zirconium tetrachloride (ZrCl4) (space group P2/c), at 4 GPa by PBE+D3(BJ) → mean atomic volume 23.1 A^3/atom [experiment: ZrCl4 (P2/c) at ambient pressure: volume 27.82 Å³/atom (diffraction)]